Formula; Symmetry; System; Functional; Remark; Result; observed
CdSb2; P4_32_12, tetragonal; -; HSE06; -; atomic volume 36.0 A^3/atom; -
Sn2HgMgAs3P; P1, triclinic; under biaxial strain of +2.25% in the (001) plane; PET-OMat-S (machine-learned potential); -; lowest ω_opt(Γ) (< 0 if imaginary) 38.67 cm^-1; -
antiperovskite SnCa3O; Pm-3m, cubic; uniaxial strain ε = -4.5% along [111]; r2SCAN0; -; atomic volume 21.7 A^3/atom; unstrained SnCa3O (Pm-3m): volume = 22.59 Å³/atom (diffraction)
SnNaBr3; Cmc2_1, orthorhombic; under biaxial strain of +0.5% in the (010) plane; LC-ωPBE; -; calculated lowest direct band-gap energy E_dir 7.585 eV; -
SnGaRh6Ca2Ge2; P-6m2, hexagonal; -; r2SCAN+D3(BJ)+SOC; -; formation energy per atom -0.68 eV atom⁻¹; -
Mg3BN3; P4/mmm, tetragonal; uniaxial strain ε = +2.4% along [001]; r2SCAN; -; "length of lattice vector a 3.073 Å; lattice parameter c 8.030 Å; ρ 2.753 g cm⁻³; avg. NN distance r_NN 1.771 Å; shortest N–neighbor distance in the first coordination shell 1.345 Å; longest N–neighbour distance in the first coordination sphere 2.173 Å"; Mg3BN3 (hexagonal, Mg3BN3(I), low-pressure phase, P63/mmc): density = 2.39 g/cm³
MgCdCaSi2; I-4m2, tetragonal; -; MS-PBEl; -; DOS near E_F (about ±0.2 eV) 0.291 states/eV per atom; -
K3CsFr2Cl6; C2/m, monoclinic; -; HSEsol+SOC; -; calculated VBM–CBM gap 5.70 eV; -
NbTi; Fd-3m, cubic; -; MACE-MPA-0 (machine-learned potential); without LO-TO splitting; highest optical phonon frequency at Γ 219 cm^-1; -
Ni2ZrSi2; I4/mmm, tetragonal; -; r2SCAN; -; formation energy per atom -0.85 eV atom⁻¹; -
Mn2Ba3O8; R-3m, rhombohedral; -; PBEsol+SOC; -; "largest local spin magnetic moment μ_spin 1.557 μ_B; maximum on-site orbital magnetic moment (absolute value) 0.034 μ_B"; -
YBa2SbO6; R-3, rhombohedral; -; r2SCAN; without LO-TO splitting; highest optical phonon frequency at Γ 767 cm^-1; -
Cu3AuPd2; P4/mmm, tetragonal; -; HSE06; -; formation energy per atom -0.20 eV atom⁻¹; -
Na4BrCl3; Pm-3m; -; PET-MAD-S 1.6 (machine-learned potential); -; "average lattice thermal conductivity at 300 K 2.588 W/m-K; average lattice thermal conductivity of the isotopically pure crystal at 300 K 2.604 W/m-K"; -
Al3As2Sb; Imm2, orthorhombic; -; PBEsol; -; "length of lattice vector a 4.128 Å; unit-cell parameter b 12.37 Å; lattice parameter c 5.826 Å; ρ 3.935 g cm⁻³; avg. NN distance r_NN 2.489 Å"; -
Lu2BiAsO8; C2; on the lattice of Lu2BiSbO8; r2SCAN; -; "avg. NN distance r_NN 1.933 Å; ⟨d⟩ from the As site to its 6 NNs 2.062 Å"; -
BiMgCaCl; R-3m, rhombohedral; -; HSE06+D3; -; "ρ 4.607 g cm⁻³; avg. NN distance r_NN 2.880 Å; length of lattice vector a 4.681 Å; lattice parameter c 35.19 Å; ⟨d⟩ from the Cl site to its 3 NNs 2.875 Å"; -
PdIrSi; F-43m, cubic; -; r2SCAN; -; atomic volume 14.9 A^3/atom; -
Ba3P2O2Se6; P-3m1, trigonal; -; r2SCAN+rVV10; -; conduction-band effective mass 0.40 m0; -
ZrS3; P2_1/m, monoclinic; uniaxial strain ε = +2% along [100]; rVV10; without LO-TO splitting; highest optical phonon frequency at Γ 498 cm^-1; unstrained ZrS3 (P21/m): highest zone-centre phonon = 525 cm⁻¹ (Raman)
Ta2Mo3; Fmmm; -; r2SCAN; without LO-TO splitting; highest optical phonon frequency at Γ 252 cm^-1; -
Cd3Sn2STe4; R3m, rhombohedral; -; r2SCAN; -; formation energy per atom -0.37 eV atom⁻¹; -
SnIrRuTi; I-4m2, tetragonal; -; PET-OMAD-S (machine-learned potential); without LO-TO splitting; highest optical phonon frequency at Γ 237 cm^-1; -
ordered Hf2In0.5Al0.5; P-6m2, hexagonal; -; PET-OMat-S (machine-learned potential); -; "modulus of rigidity (Hill average) 51.93 GPa; E_VRH 133.9 GPa; elastic stiffness c11 181.8 GPa; elastic stiffness c12 101.5 GPa; elastic stiffness c13 42.25 GPa; elastic stiffness c33 218.0 GPa"; -
Li6NI3; P-3m1, trigonal; -; TPSS; -; formation energy per atom -0.92 eV atom⁻¹; -
pyrite PtN2; -; +1.5% axial strain along [001] at fixed cross-section; r2SCAN; -; static dielectric constant κ 20.4; -
Zn4PdIr2; I4/mmm, tetragonal; -; PET-OMAD-S (machine-learned potential); -; lowest ω_opt(Γ) (< 0 if imaginary) 53.11 cm^-1; -
As2S3; Pnma, orthorhombic; fixed Sb2S3 cell; rVV10; -; lowest ω_opt(Γ) (< 0 if imaginary) -91.53 cm^-1; -
Ir3Mn; P2/m, monoclinic; -; MS1; -; "DOS near E_F (about ±0.4 eV) 0.941 states/eV per atom; largest local spin magnetic moment μ_spin 3.493 μ_B"; -
GaCo4Y; F-43m, cubic; uniaxial strain ε = -2% along [001]; PBEsol; -; atomic volume 13.2 A^3/atom; -
InZnTi4C2; P-6m2, hexagonal; -; HSE06; -; formation energy per atom -0.73 eV atom⁻¹; -
zinc-blende GaAs; F-43m; +1.2% uniaxial strain along [111]; LDA; without LO-TO splitting; highest optical phonon frequency at Γ 272 cm^-1; unstrained GaAs (F-43m): highest zone-centre phonon = 269 cm⁻¹ (far-infrared ellipsometry)